Calculated properties

* rock-salt RbI: PBE0 shear modulus (isotropic average) 5.09 GPa, isotropic Young's modulus 13.0 GPa, ν_iso 0.279, elastic stiffness c11 23.2 GPa, elastic stiffness c12 3.1 GPa, elastic stiffness c13 3.1 GPa [measured: shear modulus 5 GPa, Young's modulus 13.04 GPa (NaCl structure, polycrystal, 298 K, Voigt-Reuss-Hill average of single-crystal constants, from single-crystal elastic constants), Poisson's ratio 0.303 (rock salt, 298 K, Hill average of measured single-crystal constants, ultrasonic pulse), C11 25.4 GPa (rock-salt), C12 3.75 GPa (rock salt, single crystal)]
* alpha-MoSi2 (I4/mmm): r2SCAN+rVV10 volume per atom 13.3 Å³ per atom [measured: volume 13.42 Å³/atom (diffraction)]
* AsSeI (P2_1/c): HSEsol volume per atom 30.1 Å³ per atom [measured: volume 30.09 Å³/atom (diffraction)]
* rhombohedral BiI3 (R-3): HSE06 ΔH_f -0.52 eV/atom [measured: formation enthalpy -150.7 kJ/mol (298 K)]
* B2 RhHf: PBE+D3 lattice parameter a 3.242 Å [measured: a = 3.227 Å (CsCl type, X-ray diffraction)]
* Au2Ti (I4/mmm): BEEF-vdW volume per atom 17.6 Å³ per atom [measured: volume 16.74 Å³/atom (diffraction)]
* PtHg (P4/mmm): OFR2 lattice parameter a 2.983 Å, c-axis lattice parameter 3.888 Å [measured: a = 2.971, c = 3.825 Å (diffraction)]
* tistarite (Ti2O3): PBE0 computed smallest valence-to-conduction band separation at the same k-point 2.63 eV
* ZnS2 (Pa-3): HSE06 computed smallest valence-to-conduction band separation at the same k-point 2.94 eV
* K2Mn(SO4)2·2H2O (P-1), r2SCAN+U relaxed structure: HSE06 computed smallest valence-to-conduction band separation at the same k-point 6.08 eV
* phenakite-type BeLi2F4: PBEsol volume per atom 10.9 Å³ per atom [measured: volume 10.82 Å³/atom (diffraction)]
* Ga2EuSe4 (Fddd): optB88-vdW volume per atom 26.5 Å³ per atom [measured: volume 26.18 Å³/atom (diffraction)]
* ZnLiPO4 (Cc): B3LYP computed E_gap 6.42 eV
* Cs2AgVS4 (Fddd), on the r2SCAN+rVV10 structure: CAM-B3LYP computed E_gap 5.20 eV
* WOCl4 (I4): revPBE (remark: without LO-TO splitting) top zone-centre optical mode 1005 cm-1
* cubic SiP2O7 (Pa-3): PBEsol (remark: without LO-TO splitting) top zone-centre optical mode 1327 cm-1 [measured: highest zone-centre phonon 1234 cm⁻¹ (cubic, polycrystal, Ag mode, Raman spectroscopy)]